Computed values

At the r2SCAN level, hexagonal WTaN2 in P-6m2, No. 187 shows a density of states within about 0.2 eV of the Fermi level of 0.400 states/eV per atom and a mean Fermi velocity of 5.696 10⁵ m/s.
According to PET-OMAD-S+D3(BJ) (machine-learned potential), tetragonal GaNaTe2 in I4/mcm, No. 140 (cell parameters taken from NaInTe2) has a bulk modulus of 20 GPa.
According to HSE06@PBE, monoclinic KH2PO3Te in Cm, No. 8 (uniaxial [010] strain of -1.2%) has a calculated band gap of 4.1 eV.
At the r2SCAN level, monoclinic ordered Hf0.5Ti0.5O2 in Pc, No. 7 (uniaxial [001] strain of +0.75%) shows a longest distance from Hf to its first shell of neighbours of 2.383 Å and a mean transverse strain of -0.190 %.
At the GLLB-SC level, orthorhombic TaBiPb2O6 in Amm2, No. 38 (-2.25% (001) biaxial strain) shows an electron effective mass of 0.67 m_e.
According to CHGNet 0.3.0 (machine-learned potential), orthorhombic FeSn2 (iron distannide) in Fmmm, No. 69 (uniaxial [001] strain of -2%) has a volume of 19 Å³/atom. As measured, unstrained FeSn2 (I4/mcm) has a volume of 18.92 Å³/atom (295 K, diffraction).
At the rev-vdW-DF2 level, CdSiSe2 in P-6m2 (-1% uniaxial strain along [0001]) shows a density of states within about 0.2 eV of the Fermi level of 0.250 states/eV per atom, an energy relative to the unstrained cell of 0.569 meV/atom and a uniaxial stress, positive in tension of -0.665 GPa.
At the PET-OMAD-S (machine-learned potential) level, tetragonal MoGeSi in I4mm, No. 107 (-1.5% (001) biaxial strain) shows a volume of 14 Å³/atom.
According to PBEsol, rhombohedral ordered Mg0.5Zn0.5O in R-3m, No. 166 (uniaxial [0001] strain of -1.5%) has a static dielectric constant of 16.
At the PBE level, AgBr in Fm-3m (on the lattice of AgCl) (remark: without LO-TO splitting) shows a highest zone-center phonon of 115 cm-1. In experiments on unstrained AgBr (rock-salt, Fm-3m), the zone-centre TO phonon is 79.6 cm⁻¹.
According to SevenNet-l3i5 (machine-learned potential), orthorhombic Ta3HfO8 in Cmmm, No. 65 has a lowest optical phonon at the zone centre (negative if imaginary) of -196.2 cm⁻¹.
At the HSE06@PBE level, trigonal SnZr2SrBa2O9 in P3m1, No. 156 shows a calculated band gap of 5.8 eV.
At the r2SCAN level, monoclinic Sn2Cu3Ni3 in Pm, No. 6 (uniaxial [100] strain of -1%) shows a longest distance from Cu to its first shell of neighbours of 2.806 Å and a mean transverse strain of 0.371 %.
According to PET-OMat-S+D3(BJ) (machine-learned potential), cubic boron nitride has a volume of 6 Å³/atom. In experiments on BN (F-43m), the volume is 5.91 Å³/atom (diffraction).
At the MACE-MPA-0 (machine-learned potential) level, rhombohedral Al4Ni3Pt in R3, No. 146 shows a lowest optical phonon at the zone centre (negative if imaginary) of 115.0 cm⁻¹.
At the LDA level, a 2D sheet of TiPbBr6 (uniaxially strained by +0.8% along a shortest lattice vector) (remark: doubtful) shows an electron effective mass of 2.30 m_e.
According to MACE-MPA-0 (machine-learned potential), monoclinic ordered Hf0.5Zr0.5S2 in Pc, No. 7 has a volume of 20 Å³/atom.
At the r2SCAN+rVV10 level, trigonal ordered HgS0.5Se0.5 in P3m1, No. 156 (uniaxial [0001] strain of +0.5%) shows a calculated band gap of 0.0 eV.
At the HSEsol level, orthorhombic GaIn2P3 in Imm2, No. 44 shows a calculated band gap of 1.7 eV.
At the r2SCAN level, SrBiO3 in P21/c (+1.5% biaxial strain in the (001) plane) shows a volume of 16 Å³/atom. When unstrained SrBiO3 (P21/c) is measured, the volume is 15.38 Å³/atom (diffraction).
At the PBEsol level, orthorhombic AlGaZnO4 in Imma, No. 74 (-1.2% (001) biaxial strain) shows a lattice constant a of 5.705 Å, a lattice constant b of 5.779 Å, a lattice constant c of 8.355 Å, a density of 5.451 g/cm³, a mean distance to the nearest neighbour of 1.933 Å and a shortest distance from Ga to its first shell of neighbours of 1.969 Å.
At the r2SCAN level, K2NaV3F12 in R-3m shows a largest spin moment on one atom of 1.890 μB.
At the PET-OMat-S (machine-learned potential) level, tetragonal IrTa2 in I4/mcm, No. 140 (remark: without LO-TO splitting) shows a highest zone-center phonon of 247 cm-1.
At the LDA level, trigonal Ta2Mo in P-3m1, No. 164 shows a density of states within about 0.2 eV of the Fermi level of 0.902 states/eV per atom.